Simulation summary

Calculations on a sheet of NbS$_2$ with DFT-PBEsol yield an average DOS within approximately ±0.2 eV of the Fermi level of 0.837 states/eV per atom and a mean in-plane stiffness (2D Young's modulus) of 94.32 N/m. Calculations on Ru$_5$Ir (R32, #155) with DFT-PBEsol yield an average DOS within approximately ±0.2 eV of the Fermi level of 0.818 states/eV per atom. Calculations on W$_2$C (P$\bar{3}$1m, #162) with DFT-r2SCAN yield an average DOS within approximately ±0.2 eV of the Fermi level of 0.559 states/eV per atom. Calculations on L12 FeNi$_3$ (Pm$\bar{3}$m, #221) with SCAN yield an average DOS within approximately ±0.2 eV of the Fermi level of 0.583 states/eV per atom, a near-E$_F$ spin polarization of -56.64 % and a largest single-site spin moment (m$_{max}$) of 3.200 μ_B. In the lab, it shows an ordered moment of 2.97 μB (for Fe, neutron diffraction). Calculations on HfZrTi2Si4 (Pmmm) with TPSS yield an average DOS within approximately ±0.2 eV of the Fermi level of 0.516 states/eV per atom. With rev-vdW-DF2, we obtain for PtTe$_2$ (P$\bar{3}$m1, #164) (ε$_{biax}$ = -2% in the (10$\bar{1}$0) plane) an average DOS within approximately ±0.2 eV of the Fermi level of 0.432 states/eV per atom, a strain energy of 6.747 meV/atom and a direction-averaged in-plane stress σ$_{ip}$ (positive for tension) of -2.180 GPa. With DFT-PBE, we obtain for CsCl-type YCu (2 GPa) an average DOS within approximately ±0.2 eV of the Fermi level of 0.574 states/eV per atom and a mean magnitude of the group velocity on the Fermi surface of 5.937 10⁵ m/s. With DFT (LDA), we obtain for TaWRu$_6$ (P4/mmm, #123) an average DOS within approximately ±0.2 eV of the Fermi level of 1.041 states/eV per atom. Calculations on La2SbO2 (I4/mmm) (on the lattice of La2BiO2) with WC yield an average DOS within approximately ±0.2 eV of the Fermi level of 0.177 states/eV per atom. With DFT-PBEsol, we obtain for AuInSSe (R3m, #160) an average DOS within approximately ±0.2 eV of the Fermi level of 0.457 states/eV per atom and a mean magnitude of the group velocity on the Fermi surface of 5.674 10⁵ m/s. With RPBE, we obtain for NaCl-type GaSb an average DOS within approximately ±0.2 eV of the Fermi level of 0.619 states/eV per atom, a mean magnitude of the group velocity on the Fermi surface of 10.93 10⁵ m/s and an E − E(Pm$\bar{3}$m) of -99.77 meV/atom. Calculations on LuCu$_2$In (Fm$\bar{3}$m, #225) (at the lattice parameters of LuAu$_2$In) with DFT-PBEsol yield an average DOS within approximately ±0.2 eV of the Fermi level of 0.396 states/eV per atom and a mean magnitude of the group velocity on the Fermi surface of 7.219 10⁵ m/s. Calculations on CdTe (Fm$\bar{3}$m, #225) (at the lattice parameters of YbTe) with PW91+SOC yield an average DOS within approximately ±0.2 eV of the Fermi level of 0.523 states/eV per atom and a mean magnitude of the group velocity on the Fermi surface of 4.302 10⁵ m/s. Calculations on ordered In$_{0.5}$Ga$_{0.5}$Bi (R3m, #160) with DFT-PBE yield an average DOS within approximately ±0.2 eV of the Fermi level of 0.146 states/eV per atom. With DFT-r2SCAN, we obtain for HfMoCN (P3m1) (-2.4% biaxial strain in the (0001) plane) an average DOS within approximately ±0.2 eV of the Fermi level of 0.809 states/eV per atom, a mean magnitude of the group velocity on the Fermi surface of 2.918 10⁵ m/s, a strain energy of 14.35 meV/atom and a direction-averaged in-plane stress σ$_{ip}$ (positive for tension) of -6.290 GPa. Calculations on Pb3SnO (Pm-3m) (on the lattice of Ca3SnO) with r²SCAN+rVV10 (remark: doubtful) yield an average DOS within approximately ±0.2 eV of the Fermi level of 0.243 states/eV per atom. With DFT-PBE, we obtain for Nb$_2$W$_2$Mo (I4/mmm, #139) an average DOS within approximately ±0.2 eV of the Fermi level of 0.531 states/eV per atom. With rSCAN, we obtain for Cu3PdN (Pm-3m) (+1.5% biaxial strain in the (110) plane) an average DOS within approximately ±0.2 eV of the Fermi level of 0.095 states/eV per atom. With DFT-r2SCAN, we obtain for L12 CoNi$_3$ an average DOS within approximately ±0.2 eV of the Fermi level of 1.448 states/eV per atom, a mean magnitude of the group velocity on the Fermi surface of 2.396 10⁵ m/s, a near-E$_F$ spin polarization of -82.86 %, an arithmetic mean of the Voigt and Reuss shear moduli of 71.86 GPa, a Young's modulus (Voigt–Reuss–Hill average) of 194.9 GPa and a C11 of 280.3 GPa. With DFT (LDA), we obtain for IrCu (P4/mmm, #123) an average DOS within approximately ±0.2 eV of the Fermi level of 1.461 states/eV per atom, a mean magnitude of the group velocity on the Fermi surface of 3.528 10⁵ m/s, a ħω_p (directional average) of 7.704 eV, an unscreened plasma energy in the basal plane of 8.207 eV, an ω$_p$ ∥ c of 6.584 eV and a direction-averaged ρλ of 4.283 10⁻¹⁶ Ω m². Calculations on SbBP2 (P-3m1) with rev-vdW-DF2 yield an average DOS within approximately ±0.2 eV of the Fermi level of 0.278 states/eV per atom. With DFT (LDA), we obtain for ordered AuGaS$_{0.5}$Se$_{1.5}$ (P3m1, #156) an average DOS within approximately ±0.2 eV of the Fermi level of 0.409 states/eV per atom. Calculations on MnCoTe$_2$ (Pmma, #51) with AM05 yield an average DOS within approximately ±0.2 eV of the Fermi level of 0.903 states/eV per atom, a near-E$_F$ spin polarization of -0.14 % and a largest single-site spin moment (m$_{max}$) of 2.806 μ_B. Calculations on AgCu$_2$Sn (Amm2, #38) (ε$_{biax}$ = +2% in the (100) plane) with DFT (LDA) yield an average DOS within approximately ±0.2 eV of the Fermi level of 0.257 states/eV per atom. With DFT-PBEsol, we obtain for RuRhCo$_2$ (P4/mmm, #123) an average DOS within approximately ±0.2 eV of the Fermi level of 1.346 states/eV per atom, a mean magnitude of the group velocity on the Fermi surface of 3.596 10⁵ m/s, a near-E$_F$ spin polarization of -9.21 % and a largest single-site spin moment (m$_{max}$) of 1.084 μ_B. With WC, we obtain for NbW2C2N (P3m1) (+3% biaxial strain in the (0001) plane) an average DOS within approximately ±0.2 eV of the Fermi level of 0.250 states/eV per atom. With rev-vdW-DF2, we obtain for PbSiCSn (P3m1, #156) (0.5 GPa) (remark: doubtful) an average DOS within approximately ±0.2 eV of the Fermi level of 0.310 states/eV per atom. With DFT-PBE, we obtain for Sc2TaNbSe6 (R3) (at 0.5 GPa) an average DOS within approximately ±0.2 eV of the Fermi level of 0.502 states/eV per atom. Calculations on NiCu (Cmmm) with DFT-PBE (remark: doubtful) yield an average DOS within approximately ±0.2 eV of the Fermi level of 0.910 states/eV per atom. With DFT-PBEsol, we obtain for Ti$_2$IrCu (P4/mmm, #123) an average DOS within approximately ±0.2 eV of the Fermi level of 0.891 states/eV per atom and a mean magnitude of the group velocity on the Fermi surface of 2.140 10⁵ m/s. With revPBE, we obtain for LiMgPtSn (F$\bar{4}$3m, #216) an average DOS within approximately ±0.2 eV of the Fermi level of 0.280 states/eV per atom and a mean magnitude of the group velocity on the Fermi surface of 9.503 10⁵ m/s. Calculations on PtPdSi$_2$ (Pmn2$_1$, #31) (under uniaxial strain of +3% in the [010] direction, other dimensions fixed) with DFT-PBE yield an average DOS within approximately ±0.2 eV of the Fermi level of 0.250 states/eV per atom.